Simulation summary

- mercury sulfide in I4₁32: r²SCAN+rVV10 atomic volume 28 Å3/atom; vs expt.: HgS (F-43m): volume 25.05 Å³/atom (diffraction)
- K5Pb3CuI12 in Pm: HSEsol atomic volume 48 Å3/atom
- Zr₆HgAl₆C₉Sb₂ in R3̄m: r²SCAN+rVV10 atomic volume 15 Å3/atom
- IrOsSbTeSeS in Pc: DFT-r2SCAN atomic volume 19 Å3/atom
- Ce₂Lu₂O₇ in Fd3̄m: DFT-r2SCAN atomic volume 14 Å3/atom
- Ba₄La₁₆Ni₂₀Sn₃₇Sb₃ in Cm: DFT-r2SCAN atomic volume 24 Å3/atom
- strontium magnesium tungstate in I4/m: r²SCAN+rVV10 atomic volume 12 Å3/atom
- Sr₁₅Sn(CN₂)₁₆ in R3m: B3LYP atomic volume 18 Å3/atom